* SiO2 (P6222), -1.2% biaxial strain in the (10-10) plane: non-SCC DFTB (tight binding) volume 12.9 Å³/atom [experimental value: unstrained SiO2 (P6222): volume 13.23 Å³/atom (diffraction)]
* rhombohedral SnC (R3m), biaxially strained by +0.75% in the (0001) plane: PET-MAD-S 1.6+D3(BJ) (machine-learned potential) volume 16.1 Å³/atom
* tetragonal TaMoCo₆ (P4/mmm), under 5 GPa: PET-OMat-S (machine-learned potential) volume 11.5 Å³/atom
* orthorhombic SnO₂ (C222₁): MS2 volume 22.5 Å³/atom [experimental value: SnO2 (P42/mnm): volume 11.92 Å³/atom (diffraction)]
* hexagonal CdIn₂SiO₆ (P6̄m2): DFT-LDA volume 12.2 Å³/atom
* AlB3N4 (Imm2): r²SCAN+D3(BJ) volume 9.9 Å³/atom
* orthorhombic BC₂P (Pmm2): revPBE volume 8.6 Å³/atom
* CsTlCl3 (Fm-3m), -1% uniaxial strain along [111]: DFT (r2SCAN) volume 34.8 Å³/atom
* InGaSb2 (P3m1), at 1 GPa: PET-OMat-S (machine-learned potential) volume 32.6 Å³/atom
* brookite (TiO₂), biaxially strained by -1.6% in the (010) plane: Buckingham (force field) volume 10.4 Å³/atom [experimental value: unstrained TiO2 (Pbca): volume 10.72 Å³/atom (diffraction)]
* tetragonal Sn₂TiTaO₆ (P4/mmm): MACE-MPA-0 (machine-learned potential) volume 13.2 Å³/atom
* tetragonal ordered Mg₀.₂Hg₀.₈S (I4̄), uniaxial strain ∥ [110]: +1.5%: PET-MAD-S 1.6+D3(BJ) (machine-learned potential) volume 25.1 Å³/atom
* RbAlO2 (Fd-3m), +0.8% biaxial strain in the (001) plane: RPBE volume 17.3 Å³/atom [experimental value: unstrained RbAlO2 (Fd-3m): volume 15.47 Å³/atom (diffraction)]
* rhombohedral TlGa₃AlP₅ (R3m): DFT (PBEsol) volume 21.4 Å³/atom
* rhombohedral MgSiO₃ (R3c), biaxially strained by +2.4% in the (0001) plane: MACE-MPA-0 (machine-learned potential) volume 9.0 Å³/atom [experimental value: unstrained MgSiO3 (Pbca): volume 10.42 Å³/atom (diffraction)]
* GaScN2 (P3m1): SevenNet-0+D3(BJ) (machine-learned potential) volume 12.9 Å³/atom
* ReO3-type WO₃, biaxially strained by -0.75% in the (001) plane: PET-OMat-S (machine-learned potential) volume 14.1 Å³/atom [experimental value: unstrained WO3 (P21/c): volume 13.22 Å³/atom (diffraction)]
* Na3PS4 (I-43m), +1.5% uniaxial strain along [111]: DFT (PBEsol) volume 20.7 Å³/atom [experimental value: unstrained Na3PS4 (P-421c): volume 21.44 Å³/atom (300 K, diffraction)]
* orthorhombic FeCo₃ (Pmmm), uniaxial strain ∥ [010]: +2%: PET-OMat-S (machine-learned potential) volume 11.1 Å³/atom
* triclinic Mg₃Cd₂ZnSe₆ (P1), Cm-ordered, unlike-pair fraction 40%: DFT (PBEsol) volume 26.2 Å³/atom
* LuScO3 (R3m), +3% uniaxial strain along [0001]: PET-OMat-S (machine-learned potential) volume 13.5 Å³/atom
* hexagonal TiOs₂ (P6₃/mmc): DFT (r2SCAN) volume 15.6 Å³/atom
* cubic Fe₄P (Pm3̄m): DFT (PBEsol) volume 13.6 Å³/atom
* rhombohedral Zn₂SnGeO₆ (R3), under 8 GPa: PET-MAD-S 1.6 (machine-learned potential) volume 10.2 Å³/atom